First-principles data

Zr4Ta4TeSe3 in I4mm / BEEF-vdW / volume: 21.9 Å³ per atom
cubic SrVO₃ / PBEsol+DMFT / largest lasting moment of a d shell in the paramagnet: 0.398 μB / largest instantaneous moment of a d shell: 1.577 μB / mass enhancement of the quasiparticles: 1.631
GeSeTe in No. 156 / optB88-vdW / density of states within about 0.2 eV of the Fermi level: 0.594 states/eV per atom / mean Fermi velocity: 9.023 10⁵ m/s
Li6UO6 in R-3m, +3% uniaxial strain along [1-100] / r2SCAN meta-GGA / mean transverse strain: -0.855 %
Co₂TaSi₂ in No. 139 / r2SCAN meta-GGA / lattice constant a: 3.591 Å / lattice constant c: 9.665 Å / density: 9.461 g/cm³ / mean distance to the nearest neighbour: 2.317 Å / shortest distance from Ta to its first shell of neighbours: 2.786 Å / longest distance from Ta to its first shell of neighbours: 3.010 Å
Co₃Cu₅ in No. 25 / r2SCAN meta-GGA / formation energy: 0.08 eV per atom
AgBSe₂ in No. 122 / PET-OMat-S (machine-learned potential) (remark: without LO-TO splitting) / highest zone-center phonon: 554 cm⁻¹
Ag₄SeF₂ in No. 139, in the Ag₄SF₂ lattice / rev-vdW-DF2 / calculated band gap: 0.73 eV
CoNi₃SiGe in No. 187 / rSCAN / formation energy: -0.26 eV per atom
MgRuIrSn in No. 216 / DFT-LDA / density of states within about 0.2 eV of the Fermi level: 0.370 states/eV per atom / mean Fermi velocity: 6.893 10⁵ m/s
Co₂Cu₃Pt₃ in No. 6 / PET-OMat-S (machine-learned potential) / formation energy: -0.03 eV per atom
CaPdAs in No. 187 / HSE06 hybrid DFT / volume: 21.5 Å³ per atom
Pd₃Sn in No. 225 / WC / volume: 15.9 Å³ per atom; vs experimental value: Pd3Sn (Pm-3m): volume 15.71 Å³/atom (diffraction)
C₄H₅Br₃O₃ in No. 2, P = 6 GPa / r2SCAN+D3(BJ) (remark: doubtful) / hole mass (harmonic mean over directions): 2.121 m_e
CrF₆ in No. 148, P = 2 GPa / rev-vdW-DF2 / volume: 11.5 Å³ per atom
HgPbZn₂S₃Se in No. 8, in the CdHgZn₂S₃Se lattice / r2SCAN+rVV10 / calculated band gap: 0.72 eV
Zr₃SSe₅ in No. 8 / rev-vdW-DF2 / formation energy: -1.42 eV per atom
C₁₀H₈Br₂Cl₂N₂Pd in No. 2, P = 0.5 GPa / sX-LDA / calculated smallest direct gap: 3.792 eV / hole mass (harmonic mean over directions): 1.514 m_e
PbZnS2O8 in P-3, on the lattice of BaZnS2O8 / DFT (PBEsol) / bulk modulus: 36 GPa
La₂PtAs₂ in No. 194, -1.5% equibiaxial strain in (0001) / HSE06 hybrid DFT / density of states within about 0.2 eV of the Fermi level: 0.146 states/eV per atom
Pt₂Ni₃Al₅ in No. 10 / DFT (PBEsol) / volume: 12.8 Å³ per atom
CsO2I in C2/c / r2SCAN meta-GGA / volume: 24.5 Å³ per atom
HgZn5S5Se in P3m1 / revTPSS / hole mass (harmonic mean over directions): 0.493 m_e / median energy of the optical transitions: 5.890 eV
PbNb₆O₁₆ in No. 38 / DFT (PBEsol) / lowest optical phonon at the zone centre (negative if imaginary): -178.5 cm⁻¹ / mean electronic relative permittivity: 6.827 / long-wavelength refractive index (mean over directions): 2.613
Pt₈CuAg in No. 83 / HSE06 hybrid DFT / calculated band gap: 0.00 eV
CoNi₄ in No. 87, +1.5% [110]/[001] shear strain / EAM (force field) / energy relative to the unstrained cell: 0.923 meV/atom / shear stress: 1.800 GPa
Ru₂Pt₂Ni₅ in No. 12, in the Fe₂Pt₂Ni₅ lattice / DFT (PBEsol) / density of states within about 0.2 eV of the Fermi level: 1.598 states/eV per atom / spin polarisation near the Fermi level: -8.79 % / largest spin moment on one atom: 0.272 μB
C₁₂H₁₂Cl₄N₂Ni in No. 2 / r2SCAN+rVV10 (remark: doubtful) / hole mass (harmonic mean over directions): 4.050 m_e
BeAg2SnTe3S in P1 / HSE06 hybrid DFT / calculated smallest direct gap: 1.372 eV / median energy of the optical transitions: 4.808 eV
CSe₂ in No. 136 / DFT-LDA (remark: doubtful) / hole mass (harmonic mean over directions): 1.025 m_e
WCo₂Zn in No. 123 / HSE12 / elastic Debye temperature: 458.3 K
SrHOCl in No. 186 / MS-PBEl / volume: 19.6 Å³ per atom